Calculated properties

Within hybrid DFT (HSE06), CoPd3 (space group I4/mmm) is found to have a total magnetic moment per atom of 0.8 μB/atom. When CoPd3 (alloy, Fm-3m) is measured, the saturation moment per atom is 0.85 μB (magnetic induction).
Ga substituting for Al (5-fold site) in Ti2CoCu3Al2 (space group Pm) (1 in 8) was studied in rev-vdW-DF2 (remark: doubtful: it includes the strain energy of another functional's geometry), where its substitution energy E$_{sub}$ equals 0.1 eV.
A Cl$_\text{Te}$ center (site 1 of 5) in Hf$_3$ZrSe$_3$Te$_5$ (space group P3m1) (1/20 substitution) was studied in rVV10, where its substitution energy E$_{sub}$ equals -1.3 eV.
A Cu$_\text{Fe}$ center (next to 3 Fe and 5 Si) in diiron silicide (space group P$\bar{3}$m1) (1/24 substitution) was studied in DFT (r2SCAN) (remark: doubtful: it includes the strain energy of another functional's geometry), where its substitution energy E$_{sub}$ equals 1.0 eV.
A Ge$_\text{Ca}^{0}$ center in Ca$_6$GeO$_8$ (space group Fm$\bar{3}$m) (30-site supercell) was studied in DFT (PBEsol), where its calculated largest E$_g$ near the Fermi energy equals 1.612 eV and its calculated occupied-unoccupied gap equals 1.612 eV.
Within rMS-RPBEl, Cr3Si-type Nb$_3$Pt is found to have a density of states within about 0.4 eV of the Fermi energy of 1.086 states/eV per atom.
Within hybrid DFT (HSE06), a neutral Lu vacancy in LiLuNiGe (space group F-43m) (32-atom cell) is found to have a calculated largest E$_g$ near the Fermi energy of 0.230 eV and a calculated occupied-unoccupied gap of 0.000 eV.
Ba$_3$AlN$_3$ (space group P6$_3$/m) was studied in hybrid DFT (HSE06) (remark: doubtful: it includes the strain energy of another functional's geometry), where its formation enthalpy equals -0.7 eV/atom.